Simulation summary

formula  space group  case  theory  V/N [Å^3/atom]  experimental value
V2W2S5Te3  No. 6  -  r²SCAN+D3(BJ)  20.7  -
Sr2BiSbO4BrCl  Pm  at 2 GPa  PBEsol  20.7  -
NiAs-type BaO  P63/mmc  -  BEEF-vdW  21.3  -
MgNdPO  No. 166  -0.8% biaxial strain in the (11-20) plane  PET-OMat-S (machine-learned potential)  19.1  -
Mo2Co3Al  Cmmm  at 2 GPa  SevenNet-l3i5 (machine-learned potential)  12.6  -
ZrHf2Cu6As6  No. 162  -  r2SCAN  17.0  -
HgCu2GeTe4  No. 39  -  r2SCAN  29.0  -
Cu2NiIr3  No. 99  -  PBEsol  12.7  -
Heusler FeCo2Si  -  -  PBEsol  10.7  -
AlPdMg2  No. 194  -  PBEsol  17.8  -
MgLi2I4  No. 65  -  LAK  32.0  -
SnSeS  P4/mbm  -  SevenNet-l3i5 (machine-learned potential)  24.8  -
TaNaO2  No. 194  -  r2SCAN  10.8  -
ReWCr10  P-1  -  PET-OMat-S (machine-learned potential)  12.3  -
TiMnAgS4  No. 74  -3% biaxial strain in the (001) plane  r2SCAN  19.2  -
Al3Ga3InSb7  No. 160  -  PBEsol  29.8  -
TaRb3Te4  No. 217  +3.6% biaxial strain in the (001) plane  MS1  48.1  -
TaTi5  No. 189  -1.2% uniaxial strain along [0001]  r²SCAN+SOC  17.4  -
Sn5GaMg4  No. 123  -  PBEsol  23.1  -
NiCo4WNb2  No. 47  -  PET-OMat-S (machine-learned potential)  13.0  -
ZnLaSi2  No. 11  -  PET-OMat-S (machine-learned potential)  20.1  -
C7H8N4Te  No. 4  -  PET-OMAD-S+D3(BJ) (machine-learned potential)  10.3  -
Ga2ScY3Se6  No. 8  +0.8% biaxial strain in the (100) plane  HSE06  24.5  -
Ti3La4O12  No. 148  -1% biaxial strain in the (11-20) plane  PBEsol  11.9  unstrained Ti3La4O12 (R-3): volume 12.33 Å³/atom (diffraction)